formula & symmetry & method & volume [Å^3/atom] & experiment \\
\hline
Cr$_{2}$NbO$_{8}$ & C2/m, monoclinic & r²SCAN+rVV10 & 13.6 & - \\
ScPd$_{4}$Au$_{3}$ & I4/mmm, tetragonal & r²SCAN & 16.3 & - \\
Ca7Ce8Re8GaH48 & Imm2 & r²SCAN+U & 11.1 & - \\
In$_{2}$SnBr$_{6}$ & R3, rhombohedral & HSE06+D3 & 32.0 & - \\
SmCuPb & P6$_{3}$mc, hexagonal & r²SCAN & 23.3 & - \\
Fe7Co & P-6m2 & r²SCAN & 12.0 & - \\
HgNi$_{8}$Co$_{3}$(PO$_{4}$)$_{8}$ & P1, triclinic & r²SCAN+U & 11.2 & - \\
BaLu2O4 & Pnma & r²SCAN+rVV10 & 14.7 & - \\
CuMg$_{3}$Hg$_{12}$S$_{16}$ & I$\bar{4}$3m, cubic & r²SCAN+rVV10 & 24.3 & - \\
TbBiV$_{2}$O$_{8}$ & I$\bar{4}$m2, tetragonal & r²SCANh & 13.8 & - \\
BaCa$_{11}$(O$_{2}$)$_{6}$F$_{12}$ & P1, triclinic & r²SCAN & 13.5 & - \\
Mn$_{2}$Fe$_{3}$Al$_{4}$ & I4/mmm, tetragonal & r²SCAN & 13.2 & - \\
fergusonite yttrium niobate & - & HSE06 & 12.2 & volume = 12.22 Å³/atom (diffraction) \\
Ag3BiSe4 & P21/c & r²SCAN+rVV10 & 24.1 & - \\
AgCuMgSnTe$_{4}$ & I$\bar{4}$, tetragonal & r²SCAN+rVV10 & 31.2 & - \\
Ag$_{8}$MgAl$_{7}$O$_{16}$ & P$\bar{3}$m1, trigonal & r²SCANh & 11.0 & - \\